DFT results

Measurements on CsF (Fm-3m) find a shear modulus of 9.61 GPa (NaCl structure, polycrystal, 298 K, Voigt-Reuss-Hill average of single-crystal constants, from single-crystal elastic constants), a Young's modulus of 25.41 GPa (NaCl structure, polycrystal, 298 K, Voigt-Reuss-Hill average of single-crystal constants, from single-crystal elastic constants), a Poisson's ratio of 0.323 (NaCl structure, polycrystal, 298 K, Voigt-Reuss-Hill average of single-crystal constants, from single-crystal elastic constants), a density of 4.64 g/cm³ (single crystal) and a bulk modulus of 23.5 GPa (NaCl structure, 298 K, adiabatic). r2SCAN predicts that rock-salt CsF (space group Fm-3m) has a modulus of rigidity of 10.7 GPa, a Young's modulus of elasticity of 28.2 GPa, a ν of 0.32, a density of 4.64 g/cm3, a bulk modulus B of 25.9 GPa and an A_U of 1.2.
r²SCAN+rVV10 predicts that Ca3Bi2Sb (space group P6_3/mcm) has a modulus of rigidity of 19.6 GPa, a Young's modulus of elasticity of 50.4 GPa, a ν of 0.29, a density of 5.45 g/cm3, a bulk modulus B of 39.0 GPa and an A_U of 0.57.
r2SCAN gives Ta6NiAu (space group Pm-3) a modulus of rigidity of 91.6 GPa, a Young's modulus of elasticity of 241 GPa, a ν of 0.31, a density of 16.4 g/cm3, a bulk modulus B of 214 GPa and an A_U of 0.99.
r2SCAN gives BaYAu2 (space group P4/mmm) a modulus of rigidity of 20.7 GPa, a Young's modulus of elasticity of 55.4 GPa, a ν of 0.34, a density of 9.54 g/cm3, a bulk modulus B of 56.5 GPa and an A_U of 0.26.
r²SCAN+U gives Cs2VO(P2O7) (space group Pnma) a modulus of rigidity of 12.2 GPa, a Young's modulus of elasticity of 32.5 GPa, a ν of 0.33, a density of 3.62 g/cm3, a bulk modulus B of 29.5 GPa and an A_U of 2.5.
r2SCAN predicts that Gd2Cr2C3 (space group C2/m) has a modulus of rigidity of 67.6 GPa, a Young's modulus of elasticity of 176 GPa, a ν of 0.30, a density of 7.82 g/cm3, a bulk modulus B of 146 GPa and an A_U of 0.72.
r2SCAN gives ThRe4Si2 (space group Pnnm) a modulus of rigidity of 119 GPa, a Young's modulus of elasticity of 305 GPa, a ν of 0.28, a density of 14.6 g/cm3, a bulk modulus B of 230 GPa and an A_U of 0.54.
r2SCAN gives Zr2Cu2Ga (space group P4/mbm) a modulus of rigidity of 49.5 GPa, a Young's modulus of elasticity of 132 GPa, a ν of 0.33, a density of 7.46 g/cm3, a bulk modulus B of 130 GPa and an A_U of 1.5.
r2SCAN gives Mg2ZrZn4 (space group Immm) a modulus of rigidity of 39.9 GPa, a Young's modulus of elasticity of 102 GPa, a ν of 0.28, a density of 5.47 g/cm3, a bulk modulus B of 75.0 GPa and an A_U of 0.76.
In experiments on WSi2 (I4/mmm), the shear modulus is 204 GPa, the Young's modulus is 438 GPa (tetragonal), the Poisson's ratio is 0.14, the density is 9.75 g/cm³ (MoSi2 type (C11b), X-ray density) and the bulk modulus is 222 GPa. r2SCAN predicts that tetragonal WSi2 (space group I4/mmm) has a modulus of rigidity of 208 GPa, a Young's modulus of elasticity of 482 GPa, a ν of 0.16, a density of 9.90 g/cm3, a bulk modulus B of 234 GPa and an A_U of 0.08.
r2SCAN gives Y2Ni4InSi3 (space group P-4m2) a modulus of rigidity of 60.5 GPa, a Young's modulus of elasticity of 158 GPa, a ν of 0.31, a density of 6.45 g/cm3, a bulk modulus B of 137 GPa and an A_U of 0.20.
r2SCAN predicts that Zn2NF (space group Pna2_1) has a modulus of rigidity of 17.9 GPa, a Young's modulus of elasticity of 47.0 GPa, a ν of 0.32, a density of 4.20 g/cm3, a bulk modulus B of 38.6 GPa and an A_U of 1.5.
r2SCAN gives BaPdPtGa2 (space group P4/nmm) a modulus of rigidity of 18.0 GPa, a Young's modulus of elasticity of 50.6 GPa, a ν of 0.40, a density of 9.12 g/cm3, a bulk modulus B of 85.8 GPa and an A_U of 2.7.
r2SCAN gives PrPt3B (space group P4mm) a modulus of rigidity of 65.8 GPa, a Young's modulus of elasticity of 176 GPa, a ν of 0.34, a density of 14.8 g/cm3, a bulk modulus B of 183 GPa and an A_U of 0.42.
As measured, Ti3O5 (C2/c) has a density of 4.35 g/cm³ (γ, monoclinic, X-ray density). r²SCAN+U predicts that gamma-Ti3O5 (space group C2/c) has a modulus of rigidity of 87.1 GPa, a Young's modulus of elasticity of 227 GPa, a ν of 0.30, a density of 4.26 g/cm3, a bulk modulus B of 190 GPa and an A_U of 0.31.
As measured, Sr2Nb2O7 (Cmc21) has a density of 5.206 g/cm³ (from XRD lattice parameters). r2SCAN predicts that Sr2Nb2O7 (space group Cmc2_1) has a modulus of rigidity of 61.5 GPa, a Young's modulus of elasticity of 156 GPa, a ν of 0.26, a density of 5.14 g/cm3, a bulk modulus B of 99.0 GPa and an A_U of 1.0.
r2SCAN predicts that TlEuMo2O8 (space group P4/nnc) has a modulus of rigidity of 29.8 GPa, a Young's modulus of elasticity of 75.1 GPa, a ν of 0.26, a density of 6.04 g/cm3, a bulk modulus B of 50.7 GPa and an A_U of 0.33.
r²SCAN+rVV10 gives BaY5Bi6 (space group C2/m) a modulus of rigidity of 27.3 GPa, a Young's modulus of elasticity of 69.9 GPa, a ν of 0.28, a density of 7.68 g/cm3, a bulk modulus B of 53.3 GPa and an A_U of 2.1.
Experimentally, Ag2Al (Mg type (hP2), P63/mmc) has a density of 8.12 g/cm³. r2SCAN gives Ag2Al (space group P-62m) a modulus of rigidity of 40.2 GPa, a Young's modulus of elasticity of 107 GPa, a ν of 0.34, a density of 8.17 g/cm3, a bulk modulus B of 109 GPa and an A_U of 0.34.
r2SCAN predicts that La6ZnIn (space group I4/mmm) has a modulus of rigidity of 18.7 GPa, a Young's modulus of elasticity of 47.4 GPa, a ν of 0.27, a density of 6.17 g/cm3, a bulk modulus B of 33.5 GPa and an A_U of 1.3.
r2SCAN predicts that La2CoAgZn (space group P4/mmm) has a modulus of rigidity of 23.3 GPa, a Young's modulus of elasticity of 61.6 GPa, a ν of 0.32, a density of 6.77 g/cm3, a bulk modulus B of 56.3 GPa and an A_U of 1.9.
Experiment gives Cr2B (I4/mcm) a density of 6.53 g/cm³ (tetragonal). r2SCAN predicts that CuAl2-type Cr2B has a modulus of rigidity of 205 GPa, a Young's modulus of elasticity of 505 GPa, a ν of 0.23, a density of 6.88 g/cm3, a bulk modulus B of 314 GPa and an A_U of 0.09.
r2SCAN gives Y3CuSi3 (space group C2/m) a modulus of rigidity of 68.7 GPa, a Young's modulus of elasticity of 166 GPa, a ν of 0.21, a density of 4.91 g/cm3, a bulk modulus B of 95.9 GPa and an A_U of 0.16.
r2SCAN gives La5Mg3 (space group P4/mmm) a modulus of rigidity of 19.5 GPa, a Young's modulus of elasticity of 48.0 GPa, a ν of 0.23, a density of 4.77 g/cm3, a bulk modulus B of 30.0 GPa and an A_U of 2.4.